First-principles data

Calculations on O₃TiV (Pm3̄m) with r²SCAN (remark: not the ground state) yield a net spin moment of 0.6 μB/atom. Calculations on Ge₂MnNiSr (I4̄m2) with GGA-PBEsol yield a net spin moment of 0.6 μB/atom. With SCAN+rVV10, we obtain for IrO₄Sr₂ (P2/m) a net spin moment of 0.1 μB/atom. In the lab, IrO4Sr2 (I41/acd) shows a saturation moment per atom of 0.0071 μB (polycrystal, 5 K, weak ferromagnet, moment at 70 kOe, vibrating sample magnetometer). With HSE, we obtain for Fe₂GeLa (P6₃/mmc) (remark: doubtful: the cell isn't fully relaxed) a net spin moment of 1.3 μB/atom. With r²SCAN, we obtain for CCr₂N₃Zr₂ (Imm2) a net spin moment of 0.3 μB/atom. With r²SCAN, we obtain for Bi₂Eu₂OYb₂ (I4/mmm) (remark: 4f moments left out) a net spin moment of 2.0 μB/atom. Calculations on CoPt₆W (Fmmm) with HSE yield a net spin moment of 0.4 μB/atom. With HISS, we obtain for Cl₂F₂Ru (Cmmm) (keeping the RuF₂Br₂ lattice) a net spin moment of 0.4 μB/atom. With OFR2, we obtain for CaS₃V (Pnma) a net spin moment of 0.2 μB/atom. With r²SCAN, we obtain for Cr₂Mn₂NbTa (Imm2) (keeping the TaNbV₂Cr₂ lattice) (remark: doubtful) a net spin moment of 0.5 μB/atom. With r²SCAN, we obtain for cubic BaFeO₃ (Pm3̄m) (+1.2% uniaxial deformation along [001]) a net spin moment of 0.8 μB/atom. Measurements on unstrained BaFeO3 (cubic perovskite, Pm-3m) find a saturation moment per atom of 0.7 μB (powder, in a saturating field, magnetisation). With rev-vdW-DF2, we obtain for Ga₄Mn₂Sc (I4/mmm) a net spin moment of 0.6 μB/atom.